DFT results

| Compound | Symmetry | System | Functional | Remark | Result | measured |
|---|---|---|---|---|---|---|
| hexagonal W3Mo2C5 | P-6m2, hexagonal | - | HSE06 | - | calculated energy band gap 0.0 eV | - |
| cubic strontium selenide | Fm-3m, cubic | lattice parameters set to BaSe values | r²SCAN+SOC | - | calculated energy band gap 2.8 eV | unstrained SrSe (Fm-3m): band gap 3.81 eV (single crystal, optical spectra) |
| hexagonal LiBa2AgP2 | P-6m2, hexagonal | - | PBEsol | - | m_e* 0.45 m0 | - |
| cubic YIn3N4 | P-43m, cubic | - | r2SCAN | - | signed birefringence (n_ε − n_ω) 0.000 | - |
| tetragonal AgCuSc2Se4 | I-42m, tetragonal | under uniaxial strain of +0.75% in the [001] direction | PBEsol | - | volume 25 Å^3/atom | - |
| monoclinic La2Co2RhNi | C2/m, monoclinic | - | PBEsol | - | density 9.555 g/cm^3; average nearest-neighbor distance 2.682 Å; a 8.911 Å; b lattice parameter 5.001 Å; lattice constant c 5.238 Å; cell angle beta (conventional cell) 123.9 degrees | - |
| hexagonal InFeO3 | - | at a pressure of 12 GPa | PBEsol+DMFT | not the ground state | largest local d moment surviving at long times in the paramagnet 4.643 μB; max. instantaneous d moment 4.676 μB | - |
| monoclinic Sr4SeSBr4 | C2/m, monoclinic | - | rVV10 | - | E_f -2.3 eV/atom | - |
| orthorhombic Sr2Ni2Si5Ge | Amm2, orthorhombic | at a pressure of 6 GPa | r2SCAN | - | volume 16 Å^3/atom | - |
| tetragonal LaAuZnGa2 | I-4m2, tetragonal | - | r2SCAN | - | density 8.909 g/cm^3; average nearest-neighbor distance 2.698 Å; a 4.377 Å; lattice constant c 10.52 Å; average nearest-neighbor distance at the 4-coordinate Au site 2.591 Å | - |
| cubic Mn8N | Fm-3m, cubic | - | HSE06 | doubtful: it includes the strain energy of another functional's geometry | E_f 0.3 eV/atom | - |
| HfZr2C3 | P3m1 | +0.8% biaxial strain in the (0001) plane | HSE06 | - | a 3.606 Å; lattice constant c 8.697 Å; density 6.731 g/cm^3; average nearest-neighbor distance 2.188 Å; minimum first-shell distance around C 2.176 Å; longest C–neighbour distance in the first coordination sphere 2.202 Å | - |